{"formula": "rhombohedral hexabromodisilane", "sg": "R-3, #148", "xc": "SevenNet-l3i5+D3(BJ) (machine-learned potential)", "remark": "without LO-TO splitting", "highest zone-center phonon frequency [cm-1]": 537}
{"formula": "monoclinic SbOCl2Br", "sg": "C2/m, #12", "xc": "r2SCAN+D3(BJ)", "mean distance from the Sb site to its 2 nearest neighbours [Å]": 1.927}
{"formula": "1T-vanadium diselenide", "case": "+1% [0001] uniaxial strain", "xc": "AM05+SOC", "density of states within about 0.2 eV of the Fermi level [states/eV per atom]": 0.621, "largest spin moment on one atom [μB]": 0.639, "largest orbital moment on one atom, in size [μB]": 0.006}
{"formula": "Au8SeF6", "sg": "R-3", "case": "on the lattice of Au8SF6", "xc": "r²SCAN", "remark": "without LO-TO splitting", "highest zone-center phonon frequency [cm-1]": 368}
{"formula": "monoclinic ZnTeO4", "sg": "P2/c, #13", "case": "at 4 GPa", "xc": "r²SCAN", "calculated smallest direct gap [eV]": 1.948}
{"formula": "trigonal Ni2CuMg3", "sg": "P-3m1, #164", "xc": "PET-OMat-S (machine-learned potential)", "formation energy [eV/atom]": -0.12}
{"formula": "cubic Ba2ZnTeO6", "sg": "Fm-3m, #225", "xc": "BLYP", "remark": "doubtful: it includes the strain energy of another functional's geometry", "formation energy [eV/atom]": -1.86}
{"formula": "HgNi", "sg": "Pm-3m", "case": "-1.5% biaxial strain in the (001) plane", "xc": "TPSS", "density of states within about 0.2 eV of the Fermi level [states/eV per atom]": 0.601, "mean Fermi velocity [10⁵ m/s]": 5.490}
{"formula": "tetragonal rubidium tetrafluoroaluminate", "sg": "P4/mmm, #123", "xc": "r²SCAN", "volume [Å³/atom]": 14.0, "measured": "volume = 14.07 Å³/atom (diffraction)"}
{"formula": "orthorhombic Hg4SSeTe2", "sg": "Amm2, #38", "xc": "r2SCAN+SOC", "volume [Å³/atom]": 31.2}
{"formula": "tetragonal ZrIr2Zn", "sg": "P4/mmm, #123", "xc": "GGA-PBEsol", "volume [Å³/atom]": 15.2}
{"formula": "tetragonal strontium orthosilicate", "sg": "I4/mmm, #139", "xc": "HISS", "calculated band gap [eV]": 6.63}
{"formula": "Li6InSn", "sg": "P-6m2", "xc": "r²SCAN", "resistivity from phonons at 300 K (in the basal plane) [μΩ cm]": 41.12, "resistivity from phonons at 300 K (along c) [μΩ cm]": 29.81, "electron-phonon coupling constant λ": 0.834, "electrons' mean free path at 300 K [nm]": 4.589}
{"formula": "MgTiCuZn", "sg": "F-43m", "xc": "r²SCAN", "lattice constant a [Å]": 6.222, "density [g/cm³]": 5.545, "mean distance to the nearest neighbour [Å]": 2.694, "shortest distance from Zn to its first shell of neighbours [Å]": 2.694, "longest distance from Zn to its first shell of neighbours [Å]": 2.694}
{"formula": "orthorhombic In3GaP2As2", "sg": "Amm2, #38", "case": "under +2.25% shear between [100] and [010]", "xc": "evGW@r2SCAN", "calculated band gap [eV]": 0.84}
{"formula": "inverse perovskite Sc3InN", "case": "-1% [111] uniaxial strain", "xc": "HSE", "density of states within about 0.2 eV of the Fermi level [states/eV per atom]": 0.399, "energy relative to the unstrained cell [meV/atom]": 1.249, "uniaxial stress, positive in tension [GPa]": -2.301}